DFT results

| crystal | space group | system | method | remark | result | experiment |
|---|---|---|---|---|---|---|
| PdMn | P4/mmm | in the NiMn lattice | CHGNet 0.3.0 (machine-learned potential) | without LO-TO splitting | highest-frequency Γ mode without LO–TO splitting 240 1/cm | - |
| Hf₂ZrS₃Se₃ | P3m1 | +1.5% isotropic strain within the (0001) plane | r²SCAN+D3(BJ) | - | strain perpendicular to the (0001) plane -0.742 % | - |
| Bi₂S₃ (bismuth trisulfide) | - | two-dimensional crystal | r2SCAN meta-GGA | - | calculated band-gap energy 1.41 eV | - |
| ilmenite cadmium metastannate | R3̄ | in the CaSnO₃ lattice | optB88-vdW | doubtful | harmonic average of the effective mass of holes over crystal directions 2.599 m0 | - |
| LiAlS₂ (lithium aluminum disulfide) | R3m | - | DFT (PBE) | - | cell volume per atom 20.1 Å3/atom | - |
| ordered NiSe₀.₅Te₀.₅ | P6̄m2 | - | DFT (PBEsol) | - | mean nearest-neighbour (NN) spacing 2.521 Å; a 3.826 Å; c-axis length 5.127 Å; avg. NN distance at the Ni site (8 neighbors) 2.557 Å | - |
| TiMo2PtTe8 | Pmm2 | - | r2SCAN meta-GGA | doubtful: it includes the strain energy of another functional's geometry | heat of formation -0.38 eV per atom | - |
| GeSi7 | Pm | on the lattice of SnSi7 | PET-OMat-S (machine-learned potential) | - | VRH shear modulus G 57.02 GPa; modulus of elasticity (Hill average) 133.7 GPa; Poisson's ratio (Voigt–Reuss–Hill average) 0.172; polycrystalline longitudinal sound velocity 7.538 km/s; aggregate shear-wave velocity VS 4.745 km/s; Debye temperature from elastic constants 554.4 K | - |
| ZrSi3C2Ge2 | P3m1 | - | rev-vdW-DF2 | - | cell volume per atom 15.6 Å3/atom | - |
| anatase-type zirconium oxide | I4₁/amd | +3% isotropic strain within the (001) plane | GW (G₀W₀@PBE) | - | calculated band-gap energy 5.23 eV | unstrained ZrO2 (phase not stated): band gap 5.8 eV |
| ordered In₀.₈Al₀.₂As | Cm | - | DFT (PBE) | doubtful: it includes the strain energy of another functional's geometry | heat of formation -0.28 eV per atom | - |
| TiNbO₄ | P4̄m2 | under 5 GPa | DFT (PBE) | - | magnetic moment 0.16 μ_B/atom | - |
| CoNi3Si8 | R-3m | +2.25% shear strain between [1-100] and [11-20] | GFN1-xTB (tight binding) | - | strain energy 0.602 meV per atom; shear stress τ 0.583 GPa | - |
| BiSbO₄ (bismuth antimonate) | Cmmm | - | PBE+D3 | - | calculated Eg^dir 1.527 eV | - |
| CaMg₂Bi₂ | P3̄m1 | - | r²SCAN+D3(BJ) | - | cell volume per atom 29.6 Å3/atom | volume 29.57 Å³/atom (173 K, diffraction) |
| zinc-blende gallium(III) phosphide | - | - | DFT-LDA | - | cell volume per atom 20.1 Å3/atom | volume 20.24 Å³/atom (diffraction) |